| compound | space group | system | method | remark | highest-frequency Γ mode without LO–TO splitting [1/cm] | observed |
|---|---|---|---|---|---|---|
| Ba2Au3Ga | Pmm2, No. 25 | - | HSE12 | without LO-TO splitting | 171 | - |
| ZrVB4 | Immm, No. 71 | - | PET-OMat-S (machine-learned potential) | without LO-TO splitting | 849 | - |
| CdAlSbSe | R3m | - | SevenNet-l3i5 (machine-learned potential) | without LO-TO splitting | 317 | - |
| zirconium ditelluride (ZrTe2) | R-3m, No. 166 | pressurized to 4.5 GPa | r²SCAN+D3(BJ) | without LO-TO splitting | 235 | - |
| ordered CdS0.5Te0.5 | P3m1, No. 156 | - | GAM | without LO-TO splitting | 262 | - |
| CH2As4 | Pm, No. 6 | - | rVV10 | without LO-TO splitting | 2974 | - |
| V2Rh3 | Immm, No. 71 | pressurized to 4 GPa | DFT (r2SCAN) | without LO-TO splitting | 277 | - |
| Hf3TiC4 | Pm-3m | - | HSE03 | without LO-TO splitting | 623 | - |
| scheelite-type zirconium germanate | - | +1.5% equibiaxial strain in (001) | DFT-PBEsol | without LO-TO splitting | 742 | unstrained ZrGeO4 (I41/a): highest zone-centre phonon 802 cm⁻¹ (powder, Raman spectroscopy) |
| Rb2Li2GeO4 | C2/m, No. 12 | - | DFT-PBEsol | without LO-TO splitting | 721 | - |
| BaB2SiSe6 | P1, No. 1 | - | DFT-PBEsol | without LO-TO splitting | 625 | - |
| Ba2SnS3 | P-3m1, No. 164 | - | PET-OMAD-S (machine-learned potential) | without LO-TO splitting | 235 | - |
| TiIr5 | Cmmm | - | DFT (r2SCAN) | without LO-TO splitting | 262 | - |
| ordered Zn1.5Hg0.5WO4 | P1, No. 1 | uniaxially strained by +2.4% along [001] | DFT-PBEsol | without LO-TO splitting | 884 | - |
| ordered Sb2Se2Te0.5S0.5 | P2/m, No. 10 | -1% equibiaxial strain in (001) | rVV10 | without LO-TO splitting | 194 | - |
| ordered In0.2Al0.8Sb0.8As0.2 | R3m, No. 160 | - | PET-OMat-S (machine-learned potential) | without LO-TO splitting | 344 | - |
| WAl5 | R32, No. 155 | uniaxially strained by +3.6% along [1-100] | DFT-PBEsol | without LO-TO splitting | 403 | - |
| SrZnP | C2/m, No. 12 | - | hybrid DFT (HSE06) | without LO-TO splitting | 256 | - |
| InBiO2 | P6_3/mmc, No. 194 | -3.6% biaxial strain parallel to (11-20), zero out-of-plane strain | PET-OMat-S (machine-learned potential) | without LO-TO splitting | 584 | - |
| InGaBP3 | Imm2, No. 44 | - | PET-MAD-S 1.6 (machine-learned potential) | without LO-TO splitting | 647 | - |
| Cu2HgZrSe2Te2 | Fmm2, No. 42 | - | DFT-PBEsol | without LO-TO splitting | 258 | - |
| LaRh2Si2N | I4/mmm, No. 139 | - | DFT (r2SCAN) | without LO-TO splitting | 968 | - |
| IrNiIn4 | P4/mmm, No. 123 | in the unit cell of IrNiSn4 | DFT-PBEsol | without LO-TO splitting | 176 | - |
| In2CuO4 | P4/ncc, No. 130 | - | SevenNet-0 (machine-learned potential) | not the ground state; without LO-TO splitting | 534 | - |
| AuCu3Hg4 | P4/mmm, No. 123 | in the unit cell of AuCu3Zn4 | DFT-PBEsol | without LO-TO splitting | 277 | - |
| B2AsN | P-4m2, No. 115 | pressurized to 4 GPa | DFT (LDA) | without LO-TO splitting | 862 | - |
| Zr2Ni2AlSb | I-42d | - | hybrid DFT (HSE06) | without LO-TO splitting | 331 | - |
| ordered GaTe0.75Se0.25 | Pm, No. 6 | - | DFT (LDA) | without LO-TO splitting | 292 | - |
| ScGaAlN3 | I4mm, No. 107 | +3% equibiaxial strain in (110) | DFT-PBEsol | without LO-TO splitting | 664 | - |
| PrMn2GeSi | I4mm, No. 107 | - | DFT-PBEsol | without LO-TO splitting | 389 | - |
| Ba2LaTaSe6 | R-3, No. 148 | - | MACE-MPA-0+D3(BJ) (machine-learned potential) | without LO-TO splitting | 240 | - |
| ordered Hg0.5Zn0.5S0.5Se0.5 | R3m, No. 160 | -1% equibiaxial strain in (0001) | PET-OMAD-S (machine-learned potential) | without LO-TO splitting | 296 | - |